Benchmark for Hg6Sb5Br7 (Pa-3)

Volume. Experiment gives 30.36 Å³/atom (diffraction). Calculations give 30.9 Å³/atom with r2SCAN+rVV10.